DFT results

HfN6Nb2Ti3 (space group P4/mmm), Na substitutional on Hf (Na_Hf), 1/4 substitution
functional: PBEsol
DOS near EF (about ±0.4 eV): 0.399 states/eV per atom

(010)-oriented calcium metavanadate surface (space group C2/c), d_slab = 9.8 Å
functional: HSE12
IP: 9.29 eV

CuNi3S8 (space group R-3)
functional: r2SCAN
DOS near EF (about ±0.4 eV): 0.603 states/eV per atom

MgNi2In (space group P4/mmm), neutral Mg-on-Ni antisite, 32-atom cell
functional: AM05
DOS near EF (about ±0.4 eV): 0.518 states/eV per atom

GeIn2La3, (10-10) slab, approximately 9 Å thick, indexed in the ordered unit cell, with Mg on the outermost In sites
functional: r2SCAN
WF: 3.20 eV

CaSnO3 (space group R-3)
functional: r2SCAN
calculated electronic band gap: 3.79 eV
experiment: band gap 4.4 eV (powder, optical absorption)

2H-silver aluminate, Pd substitutional on Al (Pd_Al), 1/8 substitution
functional: AM05
remark: doubtful
total spin magnetic moment of the cell: 0.132 μB
maximum atom-resolved spin moment: 0.068 μB

Ag14PdPt (space group Amm2), neutral Ag vacancy (V_Ag) (site 5 of 7), calculated in a cell of 32 atoms
functional: HSE03
DOS near EF (about ±0.4 eV): 0.266 states/eV per atom